Relaxed structures from a DFT study of interstitial Ta in Sb2Se3 (Pnma)

They can include metastable forms and reference structures, such as a clean host or a free molecule. Learned potentials proposed many of the starting structures, and made any amorphous part.

A periodic cell (Sb24Se36Ta, charge +1), relaxed in r2SCAN+rVV10 with forces of up to 0.11 eV/Å left:
61
Lattice="0 0 -11.609 0 -11.9659 0 -12.0115 0 0" pbc="T T T"
Sb -4.229 -8.951 -11.233
Sb -4.272 -4.942 -11.233
Sb -4.278 -0.977 -11.217
Se -10.413 -8.896 -10.906
Se -10.52 -4.981 -10.888
Se -10.555 -0.986 -10.845
Se -6.636 -8.922 -10.176
Se -6.666 -4.955 -10.243
Se -6.655 -0.966 -10.168
Sb -11.732 -6.944 -9.586
Sb -11.85 -3.035 -9.563
Sb -11.787 -10.937 -9.433
Se -3.435 -10.934 -9.433
Se -3.466 -6.904 -9.422
Se -3.53 -2.963 -9.413
Se -9.519 -10.902 -8.098
Se -9.585 -2.975 -8.096
Se -9.564 -7.003 -8.032
Sb -5.653 -6.882 -7.871
Sb -5.624 -10.873 -7.84
Sb -5.728 -2.965 -7.833
Se -0.659 -0.879 -7.358
Se -0.701 -5.034 -7.254
Se -0.658 -9.042 -7.064
Se -4.449 -8.815 -6.53
Se -4.484 -4.9 -6.458
Se -4.506 -0.989 -6.535
Sb -10.259 -1.024 -6.316
Sb -10.203 -8.94 -6.153
Sb -10.278 -4.968 -6.211
Sb -2.083 -10.962 -5.56
Sb -1.802 -3.121 -5.417
Se -7.441 -10.958 -5.327
Se -7.527 -6.987 -5.262
Se -7.573 -2.973 -5.257
Sb -1.688 -7.091 -5.241
Se -11.379 -2.953 -4.517
Se -11.292 -6.948 -4.288
Se -10.798 -11.018 -4.005
Sb -6.309 -1.007 -3.968
Sb -6.304 -8.955 -3.911
Sb -6.401 -4.983 -3.86
Se -2.431 -4.923 -3.523
Se -2.583 -1.097 -3.458
Se -2.448 -9.132 -3.449
Ta -0.948 -11.288 -3.015
Se -8.482 -8.939 -2.33
Se -8.583 -4.951 -2.313
Se -8.477 -0.963 -2.311
Sb -0.249 -4.801 -1.852
Sb -11.54 -1.589 -1.655
Se -5.333 -10.916 -1.572
Se -5.335 -6.941 -1.626
Se -5.385 -2.938 -1.582
Sb -11.92 -8.688 -1.529
Se -1.515 -6.833 -0.634
Sb -7.703 -10.927 -0.516
Se -1.435 -10.601 -0.538
Sb -7.688 -6.963 -0.51
Sb -7.76 -2.973 -0.528
Se -1.559 -2.925 -0.525

A periodic cell (Sb48Se72Ta, charge +5), relaxed in r2SCAN+rVV10:
121
Lattice="0 11.9659 11.609 0 11.9659 -11.609 -12.0115 0 11.609" pbc="T T T"
Se -0.668 10.968 -7.567
Se -0.597 14.889 -7.304
Sb -1.644 9.059 -5.313
Sb -1.652 12.864 -5.308
Sb -6.305 10.964 -3.815
Se -2.396 7.102 -3.574
Se -2.404 14.826 -3.575
Se -2.415 10.961 -3.497
Se -8.51 10.97 -2.28
Sb -0.378 3.053 -2.027
Sb -0.377 18.868 -2.024
Sb -0.308 7.013 -1.841
Sb -0.315 14.913 -1.842
Sb -0.322 10.959 -1.657
Se -5.358 12.982 -1.45
Se -5.359 8.97 -1.447
Se -1.553 20.88 -0.685
Se -1.568 5.058 -0.621
Se -1.582 16.88 -0.631
Sb -7.776 9.003 -0.47
Se -1.599 8.951 -0.515
Sb -7.778 12.938 -0.477
Se -1.597 12.975 -0.518
Sb -4.338 10.979 0.294
Se -10.56 10.966 0.47
Sb -4.222 19.011 0.494
Sb -4.209 6.995 0.636
Sb -4.219 14.981 0.636
Se -6.644 6.954 1.55
Se -6.644 10.976 1.501
Se -6.652 14.99 1.553
Sb -11.766 13.004 1.742
Se -3.484 4.963 2.344
Se -3.497 8.997 2.301
Se -3.5 12.959 2.29
Se -3.493 16.998 2.35
Se -3.473 20.932 2.258
Se -9.429 8.887 3.233
Se -9.431 13.042 3.23
Se -9.481 16.987 3.548
Sb -5.753 8.917 3.656
Sb -5.744 13.055 3.658
Sb -5.641 20.958 3.909
Sb -5.648 5.015 3.975
Sb -5.659 16.954 3.986
Se -0.679 10.967 4.347
Se -0.587 19.01 4.307
Se -0.645 6.955 4.353
Se -0.639 14.973 4.358
Sb -10.198 10.965 4.582
Se -4.557 10.976 5.106
Se -4.576 7.064 5.232
Se -4.566 14.904 5.223
Se -4.39 22.949 5.179
Se -4.422 2.973 5.251
Sb -10.208 6.891 5.277
Sb -10.218 15.042 5.268
Se -4.423 18.986 5.252
Sb -10.281 18.954 5.426
Sb -1.71 4.882 6.202
Sb -1.7 17.046 6.2
Sb -1.793 8.91 6.262
Sb -1.79 13.017 6.266
Se -7.518 0.942 6.403
Se -7.523 20.995 6.399
Se -7.484 4.959 6.503
Se -7.761 9.159 6.489
Se -7.771 12.753 6.472
Se -7.493 16.979 6.508
Se -11.308 5.075 7.243
Se -11.319 16.855 7.244
Se -11.172 9.043 7.336
Ta -9.479 10.976 7.385
Sb -6.071 10.962 7.377
Se -11.177 12.89 7.355
Sb -6.323 19.009 7.748
Sb -6.318 2.926 7.754
Se -2.546 6.874 8.026
Se -2.598 10.964 8.038
Se -2.546 15.065 8.025
Sb -6.36 6.836 8.108
Sb -6.364 15.103 8.121
Se -8.54 2.92 9.306
Se -8.544 19.028 9.308
Se -8.611 6.961 9.459
Sb -0.392 10.962 9.535
Se -8.617 14.982 9.459
Se -8.587 10.969 9.576
Se -5.427 5.007 9.979
Se -5.429 16.937 9.971
Se -5.418 8.968 10.21
Se -5.416 12.981 10.219
Se -1.562 13.022 10.921
Sb -7.822 4.88 11.085
Sb -7.827 17.063 11.079
Sb -7.685 8.787 11.479
Sb -7.686 13.151 11.487
Sb -4.274 10.982 12.071
Sb -4.227 14.909 12.102
Se -10.494 3.074 12.151
Se -10.497 18.853 12.157
Se -10.491 6.997 12.313
Se -10.544 10.966 12.336
Se -10.5 14.939 12.313
Se -6.647 6.906 13.126
Se -6.654 15.04 13.126
Se -6.655 10.976 13.165
Sb -11.767 20.904 13.347
Sb -11.694 4.989 13.594
Sb -11.698 16.951 13.605
Sb -11.706 8.972 13.724
Sb -11.706 12.968 13.725
Se -3.478 12.983 13.866
Se -9.504 8.987 15.213
Se -9.503 12.941 15.211
Se -9.479 16.909 15.154
Sb -5.647 12.978 15.522
Sb -10.299 10.965 17.002
Sb -10.271 14.945 17.031
Se -11.425 8.944 18.952
Se -11.423 12.99 18.954

A periodic cell (Sb24Se36Ta, charge +5), relaxed in r2SCAN+rVV10 with forces of up to 0.15 eV/Å left:
61
Lattice="0 0 -11.609 0 -11.9659 0 -12.0115 0 0" pbc="T T T"
Sb -4.263 -8.925 -11.159
Sb -4.272 -4.928 -11.132
Sb -4.275 -0.957 -11.134
Se -10.529 -1.003 -10.981
Se -10.548 -4.947 -10.93
Se -10.648 -9.031 -10.848
Se -6.711 -4.977 -10.159
Se -6.717 -0.928 -10.179
Sb -0.184 -11.159 -10.064
Se -6.593 -8.941 -10.047
Sb -0.174 -6.752 -9.951
Sb -11.773 -2.958 -9.616
Se -3.437 -10.963 -9.377
Se -3.438 -6.905 -9.375
Se -3.569 -2.947 -9.356
Ta -10.439 -8.97 -8.314
Se -9.227 -10.994 -8.063
Se -9.283 -6.901 -8.134
Se -9.54 -2.95 -8.057
Sb -5.613 -10.867 -7.755
Sb -5.608 -6.926 -7.733
Sb -5.686 -2.923 -7.595
Se -0.602 -8.933 -7.316
Se -0.657 -4.996 -7.335
Se -0.653 -0.903 -7.256
Se -4.397 -8.901 -6.398
Se -4.461 -4.905 -6.356
Se -4.461 -0.93 -6.369
Sb -10.292 -4.889 -6.294
Sb -10.281 -1.063 -6.223
Sb -1.718 -10.942 -5.397
Sb -1.769 -2.904 -5.434
Se -7.476 -7.013 -5.267
Sb -1.726 -6.865 -5.343
Se -7.455 -10.918 -5.243
Se -7.557 -2.982 -5.149
Sb -9.604 -8.989 -5.029
Se -11.312 -2.969 -4.435
Se -11.377 -10.943 -4.161
Se -11.354 -6.923 -4.177
Sb -6.281 -8.956 -3.756
Sb -6.422 -4.963 -3.729
Sb -6.393 -1.022 -3.698
Se -2.43 -4.924 -3.558
Se -2.441 -0.96 -3.594
Se -2.514 -8.916 -3.541
Se -8.686 -8.949 -2.456
Sb -0.299 -8.907 -2.22
Se -8.618 -4.985 -2.218
Se -8.607 -0.937 -2.228
Sb -0.284 -1.061 -1.974
Sb -0.27 -4.839 -1.946
Se -5.438 -2.966 -1.598
Se -5.381 -10.915 -1.545
Se -5.4 -6.967 -1.519
Se -1.558 -10.98 -0.764
Se -1.552 -6.829 -0.717
Se -1.592 -2.929 -0.627
Sb -7.805 -2.959 -0.502
Sb -7.689 -11.034 -0.373
Sb -7.691 -6.834 -0.329

A periodic cell (Sb24Se36Ta, charge +5), relaxed in r2SCAN+rVV10 with forces of up to 0.13 eV/Å left:
61
Lattice="0 0 -11.609 0 -11.9659 0 -12.0115 0 0" pbc="T T T"
Sb -4.625 -8.966 -11.43
Sb -4.135 -4.922 -11.198
Sb -4.158 -1.02 -11.168
Se -10.459 -5.024 -11.018
Se -10.483 -0.987 -11.016
Se -11.147 -8.993 -10.813
Ta -1.799 -9.067 -10.505
Se -6.506 -5.025 -10.121
Se -6.528 -0.966 -10.091
Se -6.745 -8.961 -10.022
Sb -11.654 -3.02 -9.77
Sb -11.735 -11.261 -9.382
Se -3.36 -2.993 -9.386
Se -3.232 -10.902 -9.304
Se -3.173 -7.079 -9.331
Sb -11.713 -6.701 -9.349
Se -9.484 -10.983 -8.069
Se -9.456 -6.965 -8.053
Se -9.434 -2.994 -8.147
Sb -5.573 -2.982 -7.876
Sb -5.505 -7.005 -7.756
Sb -5.592 -10.912 -7.715
Se -0.709 -8.942 -7.368
Se -0.582 -4.888 -7.204
Se -0.627 -1.095 -7.248
Se -4.363 -4.957 -6.46
Se -4.407 -0.983 -6.469
Sb -10.141 -4.961 -6.364
Sb -10.185 -1.018 -6.377
Se -4.44 -8.966 -6.326
Sb -10.336 -8.993 -6.218
Sb -1.804 -10.996 -5.425
Sb -1.776 -6.897 -5.416
Se -7.52 -11.02 -5.307
Se -7.504 -6.987 -5.297
Se -7.488 -3.019 -5.221
Sb -1.822 -2.969 -5.146
Se -11.395 -10.953 -4.379
Se -11.387 -7 -4.335
Sb -6.293 -5.005 -3.963
Se -11.404 -2.984 -3.992
Sb -6.42 -8.995 -3.893
Sb -6.321 -1.028 -3.942
Se -2.536 -8.973 -3.684
Se -2.515 -5.027 -3.468
Se -2.528 -0.924 -3.492
Se -8.593 -8.983 -2.26
Sb -0.311 -8.928 -2.318
Se -8.406 -4.971 -2.26
Se -8.431 -1.006 -2.247
Sb -0.23 -4.893 -2.073
Sb -0.218 -1.043 -2.112
Se -5.348 -10.948 -1.464
Se -5.333 -7.011 -1.498
Se -5.194 -2.983 -1.439
Se -1.744 -10.751 -0.745
Se -1.704 -7.201 -0.717
Se -1.41 -2.95 -0.675
Sb -7.805 -11.005 -0.466
Sb -7.788 -6.956 -0.482
Sb -7.603 -3.01 -0.38

A periodic cell (Sb48Se72Ta, charge +2, atomic moments summing to 0.6 μB), relaxed in r2SCAN+rVV10:
121
Lattice="0 11.9659 11.609 0 11.9659 -11.609 -12.0115 0 11.609" pbc="T T T"
Se -0.761 14.93 -7.226
Se -0.705 11.045 -7.142
Sb -1.824 12.881 -5.358
Sb -1.784 8.97 -5.238
Sb -6.364 10.945 -3.851
Se -3.049 15.094 -3.627
Se -2.48 6.916 -3.506
Se -2.549 10.873 -3.47
Ta -0.931 14.808 -2.504
Se -8.528 10.953 -2.265
Sb -0.397 18.978 -2.044
Sb -0.304 2.985 -1.932
Sb -0.287 6.952 -1.949
Sb -0.316 10.885 -1.944
Se -5.327 8.987 -1.501
Se -5.354 12.965 -1.521
Se -5.372 16.948 -1.53
Se -1.341 13.073 -0.758
Se -1.37 16.767 -0.75
Se -1.504 4.953 -0.599
Se -1.513 8.886 -0.575
Se -1.535 21.017 -0.622
Sb -7.726 8.938 -0.483
Sb -7.728 12.935 -0.467
Sb -4.215 6.986 0.428
Sb -4.237 10.973 0.43
Sb -4.238 14.957 0.41
Sb -4.241 18.964 0.446
Se -10.465 11.065 0.597
Se -6.606 7.006 1.475
Se -6.6 10.978 1.515
Se -6.611 14.962 1.48
Sb -11.722 12.998 1.963
Se -3.419 12.991 2.229
Se -3.425 16.94 2.227
Se -3.456 5.004 2.269
Se -3.45 9.004 2.258
Se -3.432 20.906 2.257
Se -9.525 9.116 3.574
Se -9.549 13.003 3.57
Se -9.566 16.908 3.605
Sb -5.616 12.943 3.734
Sb -5.669 4.999 3.767
Sb -5.616 9 3.798
Sb -5.608 17.002 3.758
Sb -5.583 20.945 3.82
Se -0.631 10.935 4.33
Se -0.561 14.97 4.264
Se -0.56 18.974 4.281
Se -0.715 6.946 4.389
Se -4.567 2.979 5.1
Se -4.493 6.975 5.191
Se -4.46 10.991 5.177
Se -4.436 14.968 5.15
Se -4.425 18.932 5.185
Se -4.46 22.964 5.204
Sb -10.24 10.966 5.307
Sb -10.296 18.969 5.348
Sb -10.352 14.974 5.358
Sb -10.226 7.038 5.471
Sb -1.954 5.116 6.131
Sb -1.727 12.966 6.249
Sb -1.794 9.038 6.279
Sb -1.704 16.952 6.251
Se -7.581 0.957 6.408
Se -7.557 5.004 6.422
Se -7.531 8.995 6.435
Se -7.524 12.979 6.404
Se -7.518 16.923 6.439
Se -7.52 20.891 6.43
Se -11.296 4.993 7.255
Se -11.375 8.955 7.335
Sb -6.142 14.941 7.511
Se -11.74 16.745 7.455
Se -11.594 13.127 7.641
Sb -6.442 2.973 7.775
Sb -6.363 6.977 7.795
Sb -6.35 10.973 7.779
Sb -6.299 18.925 7.786
Se -2.451 14.971 8.046
Se -2.606 7.052 8.076
Se -2.499 11.036 8.069
Se -8.577 2.983 9.381
Se -8.542 6.989 9.357
Se -8.514 10.993 9.375
Se -8.295 14.902 9.377
Se -8.469 18.923 9.357
Sb -0.307 10.991 9.656
Se -5.35 8.968 10.102
Se -5.209 16.966 10.119
Se -5.293 12.943 10.173
Sb -10.743 16.006 10.378
Se -1.531 12.994 10.987
Sb -7.735 8.994 11.139
Sb -7.734 4.991 11.154
Sb -7.68 12.943 11.205
Sb -7.59 16.963 11.162
Sb -4.235 10.969 12.04
Sb -4.193 14.944 12.069
Se -10.479 2.989 12.272
Se -10.453 6.902 12.277
Se -10.484 10.862 12.277
Se -10.54 19.072 12.301
Se -10.215 14.907 12.67
Se -6.61 6.977 13.117
Se -6.608 10.908 13.117
Se -6.575 14.951 13.12
Sb -11.709 21.056 13.503
Sb -11.73 4.958 13.566
Sb -11.698 8.906 13.556
Sb -11.677 12.863 13.687
Se -3.461 12.926 13.879
Sb -11.663 17.116 13.927
Se -9.522 8.865 15.217
Se -9.49 12.871 15.19
Se -9.419 17.053 15.244
Sb -5.682 12.947 15.369
Sb -10.213 14.948 17.012
Sb -10.28 10.949 17.051
Se -11.412 8.976 18.941
Se -11.319 12.979 18.859

A periodic cell (Sb24Se36Ta, charge +2, atomic moments summing to 0.6 μB), relaxed in r2SCAN+rVV10 with forces of up to 0.12 eV/Å left:
61
Lattice="0 0 -11.609 0 -11.9659 0 -12.0115 0 0" pbc="T T T"
Sb -8.072 -3.088 -11.287
Sb -4.178 -0.984 -11.258
Sb -4.232 -9.031 -11.118
Sb -4.186 -5.049 -11.14
Se -10.484 -8.97 -10.964
Se -10.464 -0.998 -10.975
Se -10.502 -4.973 -10.922
Se -6.614 -1.091 -10.193
Se -6.66 -9.024 -10.072
Se -6.635 -5.02 -10.081
Sb -11.661 -10.947 -9.577
Sb -11.69 -7.022 -9.577
Sb -11.665 -2.955 -9.574
Se -3.486 -11.041 -9.355
Se -3.501 -6.968 -9.292
Se -3.457 -3.028 -9.34
Se -9.5 -10.948 -8.044
Se -9.495 -6.948 -8.035
Se -9.502 -2.943 -7.983
Sb -5.663 -2.964 -7.929
Sb -5.681 -10.903 -7.78
Sb -5.698 -7.021 -7.714
Se -0.634 -8.939 -7.315
Se -0.618 -4.94 -7.263
Se -0.645 -0.937 -7.249
Se -4.409 -8.987 -6.476
Se -4.505 -0.973 -6.486
Se -4.541 -4.921 -6.402
Sb -10.272 -8.948 -6.261
Sb -10.263 -4.983 -6.207
Sb -10.271 -0.973 -6.178
Sb -1.717 -2.916 -5.354
Sb -1.721 -10.918 -5.323
Se -7.596 -10.786 -5.335
Sb -1.743 -6.921 -5.326
Se -7.486 -7.014 -5.109
Se -7.557 -2.82 -5.034
Se -11.37 -10.902 -4.261
Se -11.378 -6.945 -4.296
Se -11.368 -2.947 -4.276
Sb -6.249 -0.747 -4.155
Sb -5.661 -5.485 -3.923
Sb -6.349 -8.996 -3.826
Se -2.53 -8.906 -3.527
Se -2.44 -4.931 -3.525
Se -2.498 -0.937 -3.545
Ta -7.282 -3.403 -2.499
Se -8.435 -1.042 -2.401
Se -8.746 -5.269 -2.255
Se -8.519 -9.092 -2.22
Sb -0.38 -8.9 -1.965
Sb -0.324 -0.913 -1.974
Sb -0.297 -4.908 -1.907
Se -5.052 -3.066 -1.628
Se -5.302 -10.993 -1.407
Se -5.389 -7.067 -1.42
Se -1.537 -10.905 -0.606
Se -1.534 -6.88 -0.571
Se -1.486 -2.902 -0.584
Sb -7.74 -11.132 -0.474
Sb -7.761 -7.233 -0.342

A periodic cell (Sb48Se72Ta, charge +4, atomic moments summing to 0.6 μB), relaxed in r2SCAN+rVV10:
121
Lattice="0 11.9659 11.609 0 11.9659 -11.609 -12.0115 0 11.609" pbc="T T T"
Se -0.656 10.917 -7.193
Se -0.623 14.966 -7.228
Sb -1.802 8.985 -5.33
Sb -1.762 12.949 -5.34
Sb -6.29 10.921 -4.059
Se -2.557 10.949 -3.558
Se -2.55 14.983 -3.557
Se -2.546 6.986 -3.461
Sb -0.317 3.011 -2.14
Sb -0.375 6.936 -1.859
Sb -0.391 10.97 -1.933
Sb -0.377 14.958 -1.919
Sb -0.368 18.956 -1.872
Se -5.354 12.961 -1.783
Se -5.428 9.029 -1.527
Se -5.433 16.884 -1.504
Sb -7.836 12.964 -1.239
Se -1.641 12.972 -0.651
Se -1.453 4.896 -0.575
Sb -7.82 8.87 -0.551
Se -1.597 8.989 -0.589
Se -1.596 16.945 -0.587
Se -1.458 20.996 -0.568
Sb -4.315 7.065 0.374
Sb -4.315 18.865 0.386
Sb -4.359 11.043 0.462
Sb -4.389 14.874 0.507
Se -10.31 11.052 0.711
Se -6.719 7.061 1.414
Se -6.843 11.016 1.499
Ta -8.557 12.923 1.484
Se -6.818 14.873 1.64
Sb -11.857 12.931 1.763
Se -3.484 5.089 2.205
Se -3.62 9.087 2.206
Se -3.603 16.842 2.218
Se -3.479 20.842 2.21
Se -3.575 12.941 2.294
Se -9.413 16.945 3.62
Se -9.453 8.929 3.661
Se -9.592 12.946 3.707
Sb -5.653 5.059 3.766
Sb -5.636 20.887 3.787
Sb -5.712 9.018 3.946
Sb -5.709 16.92 3.933
Se -0.586 6.944 4.133
Sb -5.693 12.983 4.058
Se -0.677 10.964 4.311
Se -0.684 14.97 4.34
Se -0.634 18.952 4.251
Se -4.476 3.055 5.105
Se -4.47 22.892 5.117
Se -4.447 7.052 5.155
Se -4.439 18.89 5.182
Sb -10.264 6.879 5.32
Se -4.445 10.951 5.27
Se -4.43 14.975 5.253
Sb -10.218 19.051 5.281
Sb -10.359 10.789 5.617
Sb -10.328 15.112 5.59
Sb -1.714 12.979 6.112
Sb -1.795 4.937 6.293
Se -7.557 5.059 6.341
Se -7.548 20.838 6.344
Sb -1.803 8.997 6.397
Sb -1.799 16.984 6.374
Se -7.559 8.976 6.495
Se -7.527 12.949 6.478
Se -7.541 16.916 6.477
Se -11.399 8.914 7.329
Se -11.393 12.961 7.342
Se -11.388 17.016 7.298
Se -11.401 4.982 7.362
Sb -6.288 3.016 7.532
Sb -6.357 6.963 7.79
Sb -6.337 18.92 7.771
Sb -6.349 10.956 7.868
Sb -6.353 14.927 7.882
Se -2.534 6.966 8.123
Se -2.524 10.971 8.091
Se -2.538 14.932 8.075
Se -8.618 3.067 9.028
Se -8.621 22.851 9.027
Se -8.556 18.896 9.329
Se -8.56 6.983 9.36
Se -8.547 10.977 9.383
Se -8.544 14.928 9.388
Sb -0.308 10.923 9.526
Se -5.39 8.957 10.136
Se -5.351 12.959 10.138
Se -5.379 16.951 10.129
Se -1.444 12.923 10.965
Sb -7.804 5.049 11.115
Sb -7.767 8.977 11.199
Sb -7.742 12.941 11.181
Sb -7.759 16.925 11.198
Sb -4.23 15.012 12.044
Sb -4.236 10.923 12.057
Se -10.26 2.718 12.224
Se -10.518 11.034 12.188
Se -10.527 14.945 12.195
Se -10.545 6.995 12.284
Se -10.518 18.944 12.286
Se -6.725 6.89 13.035
Se -6.618 10.94 13.14
Se -6.609 14.979 13.132
Sb -11.71 9.042 13.534
Sb -11.734 12.982 13.568
Sb -11.714 16.934 13.561
Se -3.423 12.965 13.834
Sb -11.646 20.86 13.82
Sb -11.666 5.127 13.891
Se -9.498 9.041 15.094
Se -9.542 12.986 15.109
Se -9.521 16.899 15.12
Sb -5.639 12.973 15.319
Sb -10.279 11.002 16.906
Sb -10.284 14.942 16.939
Se -7.49 12.95 17.874
Se -11.374 8.931 18.889
Se -11.404 12.949 18.887

A periodic cell (Sb24Se36Ta, charge +4, atomic moments summing to 0.6 μB), relaxed in r2SCAN+rVV10 with forces of up to 0.14 eV/Å left:
61
Lattice="0 0 -11.609 0 -11.9659 0 -12.0115 0 0" pbc="T T T"
Sb -4.196 -9.037 -11.23
Sb -4.192 -5.019 -11.25
Sb -4.24 -1.033 -11.242
Se -10.52 -1.053 -10.956
Se -10.568 -5.041 -10.88
Se -10.281 -8.994 -10.504
Se -6.58 -5.005 -10.184
Se -6.573 -9.017 -10.142
Se -6.58 -1.113 -10.094
Sb -11.906 -3.013 -9.859
Sb -11.776 -11.085 -9.562
Se -3.428 -11.022 -9.411
Se -3.43 -7.028 -9.416
Sb -11.8 -6.935 -9.353
Se -3.377 -3.049 -9.397
Sb -5.673 -11.068 -7.979
Se -9.622 -11.03 -7.992
Sb -5.667 -6.953 -7.953
Se -9.659 -3.007 -8.017
Se -9.601 -6.948 -7.897
Sb -5.507 -3 -7.846
Se -0.744 -8.99 -7.28
Se -0.726 -4.978 -7.217
Se -0.746 -0.981 -7.174
Se -4.568 -8.997 -6.582
Se -4.461 -5.073 -6.422
Se -4.463 -0.967 -6.439
Sb -10.291 -1.085 -6.276
Sb -10.39 -8.986 -6.181
Sb -10.299 -4.88 -6.207
Sb -1.989 -6.793 -5.56
Sb -1.875 -11.087 -5.428
Se -7.618 -11.087 -5.331
Se -7.614 -7.061 -5.257
Sb -1.921 -2.926 -5.268
Se -7.529 -3.084 -5.225
Sb -6.258 -9.081 -4.315
Se -11.742 -7.198 -4.157
Se -11.521 -2.975 -4.207
Se -11.633 -10.757 -4.014
Sb -6.428 -1.072 -3.861
Sb -6.394 -5.069 -3.837
Se -3.014 -8.932 -3.687
Se -2.646 -4.976 -3.545
Se -2.592 -0.985 -3.481
Ta -0.937 -9.027 -2.54
Se -8.544 -5.057 -2.257
Se -8.588 -1.04 -2.271
Se -8.388 -9.139 -2.243
Sb -0.407 -4.939 -2.143
Sb -0.306 -0.975 -2.047
Se -5.227 -7.004 -1.551
Se -5.37 -3.04 -1.584
Se -5.341 -11.048 -1.489
Sb -10.546 -7.905 -1.247
Se -1.362 -10.756 -0.809
Se -1.369 -7.193 -0.795
Se -1.53 -2.963 -0.668
Sb -7.755 -3.054 -0.537
Sb -7.711 -11.081 -0.443
Sb -7.533 -6.999 -0.417

A periodic cell (Sb24Se36Ta, charge +4, atomic moments summing to 0.5 μB), relaxed in r2SCAN+rVV10 with forces of up to 0.16 eV/Å left:
61
Lattice="0 0 -11.609 0 -11.9659 0 -12.0115 0 0" pbc="T T T"
Sb -4.291 -8.9 -11.184
Sb -4.227 -0.799 -11.179
Se -10.481 -9.111 -10.988
Se -10.466 -1.118 -11.001
Se -10.444 -5.12 -10.921
Se -6.677 -8.894 -10.158
Se -6.612 -0.939 -10.126
Se -6.674 -4.912 -10.048
Sb -11.727 -11.096 -9.792
Sb -11.695 -7.079 -9.606
Sb -11.664 -3.133 -9.609
Se -3.47 -10.863 -9.378
Se -3.389 -6.905 -9.323
Se -3.202 -2.87 -9.322
Ta -4.55 -4.791 -8.911
Se -9.641 -11.066 -8.014
Se -9.527 -7.107 -7.998
Se -9.522 -3.041 -7.989
Sb -5.669 -10.887 -7.816
Sb -6.271 -2.517 -7.644
Sb -5.975 -7.136 -7.33
Se -0.635 -5.07 -7.324
Se -0.752 -9.034 -7.189
Se -0.736 -1.092 -7.158
Se -4.522 -0.901 -6.5
Se -4.437 -8.999 -6.371
Se -4.503 -5.109 -6.406
Sb -10.316 -9.083 -6.249
Sb -10.31 -5.1 -6.219
Sb -10.306 -1.082 -6.218
Sb -1.718 -7.154 -5.407
Sb -1.74 -2.96 -5.352
Sb -1.813 -11.042 -5.262
Se -7.614 -10.928 -5.173
Se -7.5 -2.968 -5.185
Se -7.561 -7.019 -5.072
Se -11.452 -11.023 -4.171
Se -11.406 -7.037 -4.244
Se -11.417 -3.095 -4.247
Sb -6.323 -0.901 -3.909
Sb -6.337 -9.052 -3.795
Sb -6.357 -4.944 -3.669
Se -2.571 -9.011 -3.513
Se -2.557 -1.085 -3.506
Se -2.605 -5.022 -3.302
Se -8.543 -4.924 -2.259
Se -8.48 -0.963 -2.263
Se -8.504 -8.908 -2.213
Sb -0.369 -9.024 -2.051
Sb -0.324 -1.012 -2.051
Sb -0.243 -5.043 -1.974
Se -5.316 -2.898 -1.66
Se -5.354 -6.964 -1.579
Se -5.311 -10.921 -1.435
Sb -3.631 -4.915 -0.75
Se -1.53 -11.024 -0.64
Se -1.493 -6.966 -0.524
Se -1.424 -3.054 -0.529
Sb -7.691 -2.904 -0.48
Sb -7.777 -10.894 -0.421
Sb -7.714 -6.942 -0.386

A periodic cell (Sb24Se36Ta, charge -1), relaxed in r2SCAN+rVV10 with forces of up to 0.21 eV/Å left:
61
Lattice="0 0 -11.609 0 -11.9659 0 -12.0115 0 0" pbc="T T T"
Sb -4.242 -8.879 -11.163
Sb -4.249 -4.899 -11.233
Sb -4.273 -0.935 -11.243
Se -10.486 -4.989 -11.008
Se -10.568 -9.001 -10.929
Se -10.532 -1.097 -10.94
Se -6.738 -8.961 -10.183
Se -6.677 -4.96 -10.187
Se -6.658 -0.989 -10.194
Sb -11.912 -7.083 -9.699
Sb -11.824 -10.995 -9.595
Sb -11.782 -3.105 -9.643
Se -3.512 -10.943 -9.408
Se -3.469 -2.957 -9.428
Se -3.583 -6.966 -9.344
Se -9.594 -11.004 -8.144
Se -9.6 -6.988 -8.149
Se -9.567 -3.02 -8.13
Sb -5.762 -10.864 -7.876
Sb -5.796 -6.947 -7.858
Sb -5.653 -2.961 -7.841
Se -0.735 -8.967 -7.353
Se -0.711 -1.031 -7.29
Se -0.691 -4.905 -7.153
Se -4.512 -0.846 -6.574
Se -4.558 -8.909 -6.496
Se -4.49 -5.006 -6.538
Sb -10.327 -8.955 -6.333
Sb -10.233 -5.082 -6.307
Sb -10.304 -1.006 -6.297
Sb -2.022 -2.873 -5.545
Se -7.561 -11.01 -5.262
Sb -1.844 -10.904 -5.284
Sb -1.729 -6.834 -5.314
Se -7.376 -3.01 -5.325
Se -7.586 -7 -5.217
Se -11.402 -10.949 -4.452
Se -11.32 -7.005 -4.412
Se -10.608 -2.996 -4.145
Sb -6.212 -0.99 -3.99
Sb -6.399 -9.001 -3.87
Sb -6.329 -5.027 -3.878
Se -2.524 -8.938 -3.523
Se -2.658 -0.998 -3.495
Se -2.363 -4.849 -3.445
Ta -0.691 -2.644 -3.093
Se -8.41 -1.003 -2.355
Se -8.583 -8.985 -2.305
Se -8.51 -5.006 -2.315
Sb -0.415 -8.993 -1.769
Sb -11.41 -0.343 -1.777
Sb -0.103 -5.034 -1.726
Se -5.366 -10.952 -1.59
Se -5.358 -6.98 -1.595
Se -5.344 -3 -1.563
Se -1.503 -11.086 -0.644
Se -1.598 -3.18 -0.617
Sb -7.743 -10.979 -0.529
Sb -7.712 -7.009 -0.485
Sb -7.749 -3.016 -0.536
Se -1.735 -7.333 -0.299
